According to HISS+SOC, Ta2O5 (space group Cmmm) (+2.4% shear strain between [100] and [010]) has a calculated direct band gap of 5.026 eV. When unstrained Ta2O5 (Amm2) is measured, the band gap is 4.0 eV (powder, diffuse reflectance).
At the r2SCAN+D3(BJ)-ATM level, NaBiHf2O6 (space group R3) (+3% uniaxial strain along [11-20], other dimensions held) shows a calculated direct band gap of 3.852 eV.
According to HSE, ordered Sn₀.₂₅Si₀.₂₅Ge₀.₅ (space group No. 160) (P = 0.5 GPa) (remark: doubtful) has a calculated direct band gap of 0.276 eV.
At the optB88-vdW level, Cd₇S₄TeSe₂ (space group No. 8) shows a calculated direct band gap of 0.248 eV.
According to r2SCANh+SOC, Al₂Te₅ (space group No. 36) (+2% (001) biaxial strain) has a calculated direct band gap of 1.670 eV.
According to optB88-vdW, bct Si (space group No. 139) has a calculated direct band gap of 0.476 eV. In the lab, Si (diamond, Fd-3m) shows a smallest direct gap of 3.4 eV (approximate).
At the GGA-PBEsol level, SrV₂O₆ (space group No. 12) (+2.4% (010) biaxial strain) shows a calculated direct band gap of 2.757 eV.
At the PBEsol+D3(BJ) level, ordered Sr₀.₂₅Ca₀.₇₅O (space group No. 221) (+3% biaxial strain in (001), no Poisson relaxation) shows a calculated direct band gap of 3.100 eV.
According to HISS, ordered PbZr₀.₅Ti₀.₅O₃ (space group No. 8) (-4.5% (010) biaxial strain) has a calculated direct band gap of 3.668 eV, an elastic strain energy of 48.51 meV per atom and an average in-plane stress (tensile positive) of -13.56 GPa.
At the HSE level, KLiZnSe2 (space group I-4m2) shows a calculated direct band gap of 2.935 eV.
According to HSE, KBa₂BiO₅ (space group No. 71) (-1% (010) biaxial strain) has a calculated direct band gap of 3.060 eV.
According to PBE0-1/3, ordered InP₀.₇₅Sb₀.₂₅ (space group No. 156) has a calculated direct band gap of 1.191 eV.
According to r2SCAN0, HgMoO4 (space group C2/c) (+2.4% uniaxial strain along [100]) has a calculated direct band gap of 4.654 eV.
According to r2SCAN50, ordered Mg₂Sn₀.₅Ge₀.₅O₄ (space group No. 156) has a calculated direct band gap of 7.833 eV.
At the r2SCAN50 level, LiScRhAs (space group No. 216) shows a calculated direct band gap of 3.069 eV.
According to HSE, Ge₂Si (space group No. 164) (-1.5% (0001) biaxial strain) has a calculated direct band gap of 1.363 eV.
According to HSE, MgPb₂Sn₃Te₆ (space group No. 12) has a calculated direct band gap of 1.078 eV.
According to LC-ωPBE+SOC, monoclinic BaCO₃ has a calculated direct band gap of 12.07 eV.
According to HSE, wurtzite CdSe has a calculated direct band gap of 1.561 eV. Measurements on it find a band gap of 1.7 eV (300 K).
At the SCAN+rVV10 level, MgPdO₃ (space group No. 182) shows a calculated direct band gap of 1.937 eV.
At the HSE level, Ag₂ZnPbSe₄ (space group No. 82) shows a calculated direct band gap of 0.319 eV and a mh* (harmonic average over directions) of 0.127 m_0.
At the DD-r2SCANH level, ScNaTe₂ (space group No. 113) (lattice fixed to that of ScAgTe₂) shows a calculated direct band gap of 1.339 eV.
At the DFT-LDA level, NaAg₄Cl₅ (space group No. 139) (under uniaxial strain of +0.75% in the [001] direction) shows a calculated direct band gap of 2.087 eV.
At the HSE level, post-perovskite MgGeO₃ (space group No. 63) (-1% (010) biaxial strain) shows a calculated direct band gap of 4.949 eV. In the lab, unstrained MgGeO3 (Pbca) shows an optical gap of 5.68 eV (polycrystal, 295 K, diffuse reflectance).
At the r²SCAN level, YScIn₂N₄ (space group No. 25) (under uniaxial strain of -3% in the [001] direction) shows a calculated direct band gap of 2.326 eV.
According to CAM-B3LYP, InAl₂P₂Bi (space group No. 119) has a calculated direct band gap of 3.817 eV.
At the DFT-LDA level, Na2CdZn3AlGaTe8 (space group P1) shows a calculated direct band gap of 1.278 eV.
At the r2SCANh level, layered LiNbO₂ (under uniaxial strain of -1% in the [112̄0] direction) shows a calculated direct band gap of 2.318 eV.
According to HISS, Li₃NbO₄ (space group No. 12) has a calculated direct band gap of 4.936 eV.
At the HSE level, ordered MgSn₀.₅Si₀.₅N₂ (space group No. 121) (P = 10 GPa) shows a calculated direct band gap of 3.606 eV.
At the HSE level, ordered LiCdP₀.₅Sb₀.₅ (space group No. 160) shows a calculated direct band gap of 0.398 eV.
At the DFT-LDA level, CsKNaAs (space group No. 164) (lattice fixed to that of CsKNaP) (remark: doubtful: it relaxed to a cell whose proportions differ from the given one's by over 8%) shows a calculated direct band gap of 0.517 eV.